PET-OMAD-S (machine-learned potential) run on Ga2AlP3 in P3m1 finished: C44 = 38.60 GPa, Voigt-Reuss-Hill Poisson ratio ν_VRH = 0.267, calculated Vickers hardness (empirical relation) = 6.649 GPa, longitudinal acoustic velocity (polycrystalline average) = 6.246 km s⁻¹, transverse wave speed c_T in a polycrystalline solid = 3.523 km s⁻¹, elastic Debye temperature θ_D = 428.2 K
PET-OMAD-S (machine-learned potential) run on PdMgF6 in R-3 finished: C44 = 48.07 GPa, Voigt-Reuss-Hill Poisson ratio ν_VRH = 0.159, longitudinal acoustic velocity (polycrystalline average) = 4.170 km s⁻¹, transverse wave speed c_T in a polycrystalline solid = 2.656 km s⁻¹, elastic Debye temperature θ_D = 376.8 K
PET-MAD-S 1.6 (machine-learned potential) run on W4Al2CN in P-3m1, #164 finished: C44 = 126.8 GPa, Voigt-Reuss-Hill Poisson ratio ν_VRH = 0.294, longitudinal acoustic velocity (polycrystalline average) = 5.295 km s⁻¹, transverse wave speed c_T in a polycrystalline solid = 2.858 km s⁻¹, elastic Debye temperature θ_D = 405.9 K
PBEsol run on CdGeO3 ilmenite finished: C44 = 34.61 GPa, Voigt-Reuss-Hill Poisson ratio ν_VRH = 0.350, longitudinal acoustic velocity (polycrystalline average) = 5.946 km s⁻¹, transverse wave speed c_T in a polycrystalline solid = 2.853 km s⁻¹, elastic Debye temperature θ_D = 424.2 K [lab value: CdGeO3 (garnet): transverse speed of sound 2.95 km/s (polycrystal, sample density 6.50 g/cm3); CdGeO3 (phase not stated): longitudinal speed of sound 4.78 km/s (polycrystal, complex structure, not garnet, bulk density 5.71 g/cm3)]
PBEsol run on wurtzite InN in P63mc finished: C44 = 47.95 GPa, Voigt-Reuss-Hill Poisson ratio ν_VRH = 0.323, calculated Vickers hardness (empirical relation) = 8.171 GPa, longitudinal acoustic velocity (polycrystalline average) = 5.480 km s⁻¹, transverse wave speed c_T in a polycrystalline solid = 2.800 km s⁻¹, elastic Debye temperature θ_D = 374.6 K [lab value: Vickers hardness 11.2 GPa, Debye temperature 660 K (calorimetric, fit over narrow temperature range, heat capacity Debye fit); InN (P63mc): C44 55 GPa (film, grazing-incidence inelastic x-ray scattering)]
PET-OMAD-S (machine-learned potential) run on LiI in P6_3mc, #186 finished: C44 = 3.45 GPa, Voigt-Reuss-Hill Poisson ratio ν_VRH = 0.386, longitudinal acoustic velocity (polycrystalline average) = 2.343 km s⁻¹, transverse wave speed c_T in a polycrystalline solid = 1.011 km s⁻¹, elastic Debye temperature θ_D = 107.4 K [lab value: LiI (NaCl structure, Fm-3m): Poisson's ratio 0.262 (polycrystal, 298 K, Voigt-Reuss-Hill average of single-crystal constants, from single-crystal elastic constants), longitudinal speed of sound 2.844 km/s (polycrystal, derived from elastic constants and density, VRH average), transverse speed of sound 1.609 km/s (polycrystal, derived from elastic constants and density, VRH average); LiI (rock salt, Fm-3m): Debye temperature 179.8 K (single crystal, 295 K, from elastic constants, from Hill average velocities, ultrasonic pulse)]
PBEsol run on Ga2NP in P-4m2, #115 finished: C44 = 84.25 GPa, Voigt-Reuss-Hill Poisson ratio ν_VRH = 0.264, calculated Vickers hardness (empirical relation) = 9.992 GPa, longitudinal acoustic velocity (polycrystalline average) = 6.436 km s⁻¹, transverse wave speed c_T in a polycrystalline solid = 3.645 km s⁻¹, elastic Debye temperature θ_D = 485.3 K
PBE run on body-centered cubic Mo, at 2.5 GPa finished: C44 = 103.2 GPa, Voigt-Reuss-Hill Poisson ratio ν_VRH = 0.306, longitudinal acoustic velocity (polycrystalline average) = 6.521 km s⁻¹, transverse wave speed c_T in a polycrystalline solid = 3.445 km s⁻¹, elastic Debye temperature θ_D = 458.4 K [lab value: Mo (Im-3m) at ambient pressure: longitudinal speed of sound 6250 m/s (298 K), transverse speed of sound 3.4 km/s (293 K), Debye temperature 460 K (calorimetric, low-temperature specific heat); Mo (bcc, Im-3m) at ambient pressure: C44 110 GPa (single crystal, 298 K), Poisson's ratio 0.3 (298 K)]
PET-OMAD-S (machine-learned potential) run on CaCd2As2 in P-3m1, #164 finished: C44 = 26.52 GPa, Voigt-Reuss-Hill Poisson ratio ν_VRH = 0.268, longitudinal acoustic velocity (polycrystalline average) = 3.986 km s⁻¹, transverse wave speed c_T in a polycrystalline solid = 2.245 km s⁻¹, elastic Debye temperature θ_D = 259.8 K
MACE-MPA-0 (machine-learned potential) run on TaTiRu2 in P4/mmm, #123 finished: C44 = 66.95 GPa, Voigt-Reuss-Hill Poisson ratio ν_VRH = 0.380, longitudinal acoustic velocity (polycrystalline average) = 5.068 km s⁻¹, transverse wave speed c_T in a polycrystalline solid = 2.231 km s⁻¹, elastic Debye temperature θ_D = 303.0 K
PBE run on zinc-blende BP in F-43m, #216, at 5 GPa finished: C44 = 194.7 GPa, Voigt-Reuss-Hill Poisson ratio ν_VRH = 0.143, longitudinal acoustic velocity (polycrystalline average) = 11.55 km s⁻¹, transverse wave speed c_T in a polycrystalline solid = 7.455 km s⁻¹, elastic Debye temperature θ_D = 1082 K [lab value: BP (F-43m) at ambient pressure: C44 160 GPa (293 K), Poisson's ratio 0.19; BP (sphalerite, F-43m) at ambient pressure: Debye temperature 980 K (approximate)]
PET-OMAD-S (machine-learned potential) run on Al3PN2 in I-4m2, #119 finished: C44 = 93.90 GPa, Voigt-Reuss-Hill Poisson ratio ν_VRH = 0.295, calculated Vickers hardness (empirical relation) = 10.29 GPa, longitudinal acoustic velocity (polycrystalline average) = 8.944 km s⁻¹, transverse wave speed c_T in a polycrystalline solid = 4.821 km s⁻¹, elastic Debye temperature θ_D = 677.9 K
LDA run on GaBP2 in P-4m2 finished: C44 = 100.2 GPa, Voigt-Reuss-Hill Poisson ratio ν_VRH = 0.226, calculated Vickers hardness (empirical relation) = 12.54 GPa, longitudinal acoustic velocity (polycrystalline average) = 7.808 km s⁻¹, transverse wave speed c_T in a polycrystalline solid = 4.645 km s⁻¹, elastic Debye temperature θ_D = 615.8 K
PET-OMAD-S (machine-learned potential) run on HfZrN2 in P-6m2, #187 finished: C44 = 140.3 GPa, Voigt-Reuss-Hill Poisson ratio ν_VRH = 0.239, longitudinal acoustic velocity (polycrystalline average) = 6.371 km s⁻¹, transverse wave speed c_T in a polycrystalline solid = 3.732 km s⁻¹, elastic Debye temperature θ_D = 545.3 K
PET-MAD-S 1.6 (machine-learned potential) run on HfWSi in P3m1, #156 finished: C44 = 102.4 GPa, Voigt-Reuss-Hill Poisson ratio ν_VRH = 0.330, longitudinal acoustic velocity (polycrystalline average) = 4.387 km s⁻¹, transverse wave speed c_T in a polycrystalline solid = 2.209 km s⁻¹, elastic Debye temperature θ_D = 282.8 K
PET-OMAD-S (machine-learned potential) run on CaWO4 in I4_1/a, #88 finished: C44 = 28.54 GPa, Voigt-Reuss-Hill Poisson ratio ν_VRH = 0.345, longitudinal acoustic velocity (polycrystalline average) = 4.380 km s⁻¹, transverse wave speed c_T in a polycrystalline solid = 2.133 km s⁻¹, elastic Debye temperature θ_D = 304.9 K [lab value: C44 33.7 GPa (scheelite, single crystal, 298 K), Poisson's ratio 0.293 (tetragonal, 295 K, Hill average of single-crystal elastic constants), longitudinal speed of sound 4.616 km/s (tetragonal, 293 K, Hill average of measured adiabatic single-crystal elastic constants), transverse speed of sound 2.466 km/s (tetragonal, 293 K, Hill average of single-crystal elastic constants), Debye temperature 355 K]